{"compound": "InGa2Al3P6", "space_group": "Cm", "method": "DFT (PBE)", "volume [Å³ per atom]": 22}
{"compound": "(10-10)-oriented CoFe surface", "space_group": "R-3m", "system": "5.0 Å film", "method": "DFT (PBEsol)", "surface energy [J/m²]": 2.8}
{"compound": "CdO", "space_group": "F-43m", "system": "neutral H interstitial defect (H_i), 32-atom cell, O-rich", "method": "PBE+D3(BJ)", "remark": "doubtful: it includes the strain energy of another functional's geometry", "defect formation energy [eV]": -0.3}
{"compound": "spinel Co3O4", "system": "Fe substitutional on Co (Fe_Co) (4-fold site), 1 in 12", "method": "DFT (PBE)", "remark": "doubtful: the moment doesn't fit the electron count, so bands are partly filled on this k-mesh", "net spin moment of the cell [μB]": 1.132, "largest spin moment on one atom [μB]": 3.310}
{"compound": "YGa2", "space_group": "P6/mmm", "system": "Sn substituting for Ga, 6.25% Sn", "method": "PW91", "density of states within about 0.4 eV of the Fermi level [states/eV per atom]": 0.423}
{"compound": "B1 HfC", "method": "MS2", "theoretical band gap [eV]": 0.0}
{"compound": "CdSb4", "space_group": "P21/c", "system": "(001) surface, 18.1 Å film", "method": "RPBE", "remark": "doubtful: it includes the strain energy of another functional's geometry", "surface energy [J/m²]": 0.2}
{"compound": "SnSiGe2S4Se4", "space_group": "Pm", "method": "DFT (LDA)", "remark": "doubtful: it includes the strain energy of another functional's geometry", "energy of mixing from SnGeS2Se2 and SiGeS2Se2 in the P21/m structure [meV/atom]": 17.04}
{"compound": "BaFeNiAl9", "space_group": "P-6m2", "system": "neutral native Ni interstitial (Ni_i), 24-atom cell, from the pure elements", "method": "DFT (PBE)", "remark": "doubtful: it includes the strain energy of another functional's geometry", "defect formation energy [eV]": 0.6}
{"compound": "(11-20)-oriented PTaC2 surface", "space_group": "R3m", "system": "15.2 Å film", "method": "r2SCAN+SOC", "remark": "doubtful: the cells may differ in a second way, such as a distortion that only some of them made, so their differences needn't come from the stated change", "density of states within about 0.2 eV of the Fermi level [states/eV per atom]": 0.429}
{"compound": "MoGe2", "system": "(001)-cut slab, about 12 Å thick", "method": "DFT (PBE)", "lattice constant a [Å]": 3.336, "mean distance to the nearest neighbour [Å]": 2.682, "height between the outermost atoms [Å]": 10.97}
{"compound": "(111)-oriented vacancy-ordered double perovskite Cs2PbCl6 surface", "system": "12.5 Å film", "method": "HSE06@PBE", "theoretical smallest direct gap [eV]": 2.693}
{"compound": "tetragonal MgF2", "system": "S substitutional on F (S_F), 1 in 16", "method": "PBE0@PBE", "theoretical gap between filled and empty levels [eV]": 3.315, "net spin moment of the cell [μB]": 1, "largest spin moment on one atom [μB]": 0.463}
{"compound": "Al3GaN4", "space_group": "Pm-3m", "system": "neutral vacant Al site (Va_Al), 32-atom cell", "method": "DFT (PBE)", "remark": "doubtful: the moment doesn't fit the electron count, so bands are partly filled on this k-mesh", "theoretical widest gap near the Fermi level [eV]": 1.889, "theoretical gap between filled and empty levels [eV]": 0.000, "experiment": "Al0.75Ga0.25N (alloy, wurtzite, P63mc): band gap 5.25 eV (film, 300 K, deep-UV photoluminescence)"}
{"compound": "Ba2ZrTiO6", "space_group": "P4mm", "system": "La substitutional on Zr (La_Zr), 1 in 4", "method": "DFT (PBE)", "remark": "doubtful: the moment doesn't fit the electron count, so bands are partly filled on this k-mesh", "net spin moment of the cell [μB]": 0.783, "largest spin moment on one atom [μB]": 0.066}
{"compound": "(001)-oriented tetragonal MgH2 surface", "system": "9.0 Å film", "method": "hybrid DFT (HSE06)", "electron affinity [eV]": 1.7}
{"compound": "demicheleite-(I) (BiSI)", "space_group": "Pnma", "system": "Cl substituting for S, 1 in 8", "method": "DFT (LDA)", "remark": "doubtful: it includes the strain energy of another functional's geometry", "substitution energy [eV]": 0.1}
{"compound": "Mg", "system": "(10-11) film, about 11 Å thick, with Zn for the outermost Mg", "method": "PBE+D3(BJ)", "density of states within about 0.2 eV of the Fermi level [states/eV per atom]": 0.484}
{"compound": "NbCo3", "space_group": "P63/mmc", "method": "RPBE", "remark": "doubtful: it includes the strain energy of another functional's geometry", "energy of formation [eV per atom]": -0.1, "experiment": "NbCo3 (phase not stated): formation enthalpy -14.1 kcal/mol (298 K)"}
{"compound": "(11-20)-oriented SnGe3 surface", "space_group": "R3m", "system": "8.5 Å film, hydrogen-capped", "method": "DFT (PBE)", "distance between the film's outermost nuclei other than H [Å]": 6.497, "shortest distance between two atoms other than H [Å]": 2.477}
{"compound": "Pb4SnS5", "space_group": "R-3m", "method": "PET-OMat-S (machine-learned potential)", "energy of formation [eV per atom]": -0.5}
{"compound": "Cs2Ag4Cl4IBr", "space_group": "Pm", "method": "PET-OMat-S+D3(BJ) (machine-learned potential)", "volume [Å³ per atom]": 31}
{"compound": "Fe3Co2Ni", "space_group": "Cmmm", "system": "(100) surface, 7.6 Å film", "method": "DFT (PBEsol)", "net moment [μB per atom]": 2.1}
{"compound": "Al5P3As2", "space_group": "I-4m2", "system": "neutral Al-on-P antisite (site 1 of 2), 50-atom cell, from the pure elements", "method": "DFT (PBEsol)", "defect formation energy [eV]": 4.3}
{"compound": "Si7Ge6Sn", "space_group": "Cm", "system": "B substitutional on Si (B_Si) (site 6 of 7), 1 in 21", "method": "PET-OMat-S (machine-learned potential)", "substitution energy [eV]": 0.9}
{"compound": "TiCrN2", "space_group": "P4/mmm", "system": "(110) surface, 8.4 Å film", "method": "DFT (r2SCAN)", "density of states within about 0.2 eV of the Fermi level [states/eV per atom]": 0.287, "spin polarisation near the Fermi level [%]": 15.91, "largest spin moment on one atom [μB]": 2.975}
{"compound": "BN", "space_group": "P-6m2", "system": "2D form, 2 layers", "method": "HSE06@PBE", "remark": "doubtful", "ionization potential [eV]": 6.7}
{"compound": "Pd3Pt2NiSiGe2", "space_group": "Pm", "method": "DFT (PBEsol)", "volume [Å³ per atom]": 14}
{"compound": "Nb2WMoS8", "space_group": "Pmm2", "system": "Bi substitutional on Nb (Bi_Nb) (site 1 of 2), 25% Bi", "method": "r2SCAN+D3(BJ)", "density of states within about 0.4 eV of the Fermi level [states/eV per atom]": 0.366}
{"compound": "ZrNiSi2", "space_group": "Pmn21", "system": "(100) surface, 7.7 Å film", "method": "DFT (PBE)", "theoretical band gap [eV]": 0.0}
{"compound": "3R-MoSSe", "space_group": "R3m", "method": "PBE+D3(BJ)", "lattice constant a [Å]": 3.215, "lattice constant c [Å]": 18.37, "density [g/cm³]": 6.271, "mean distance to the nearest neighbour [Å]": 2.443, "mean spacing of the layers [Å]": 6.122}
{"compound": "(11-20)-oriented GePb3C3Sn surface", "space_group": "P3m1", "system": "5.9 Å film", "method": "PET-OMAD-S (machine-learned potential)", "surface energy [J/m²]": 0.2}